Simulation summary

| crystal | symmetry | system | functional | remark | top zone-centre optical mode [cm⁻¹] | experiment |
|---|---|---|---|---|---|---|
| hexagonal diamond Si | P63/mmc | +0.5% uniaxial strain along [0001] | PET-MAD-S 1.6 (machine-learned potential) | without LO-TO splitting | 507 | unstrained Si (4-layer polytype, P63/mmc): highest zone-centre phonon = 516 cm⁻¹ (powder, Raman at room temperature) |
| NaSrSeCl | R3m | - | GGA-PBEsol | without LO-TO splitting | 183 | - |
| BaCoAsO₆ | P312, trigonal | - | SOGGA | without LO-TO splitting | 693 | - |
| ordered Mg₀.₆Zn₀.₂Cd₀.₂ | Imm2, orthorhombic | 2 GPa | PET-OMat-S (machine-learned potential) | without LO-TO splitting | 286 | - |
| YZrCu₂Ge₂ | P6̄m2, hexagonal | - | HSE | without LO-TO splitting | 256 | - |
| MgCd3Se4 | P-43m | - | GGA-PBEsol | without LO-TO splitting | 274 | - |
| TaW₃Mo₄ | Pmmm, orthorhombic | ε_biax = +1.5% in the (100) plane, all other strains zero | r²SCAN | without LO-TO splitting | 250 | - |
| InGa₂Al₂P₅ | I4̄m2, tetragonal | - | GFN1-xTB (tight binding) | without LO-TO splitting | 397 | - |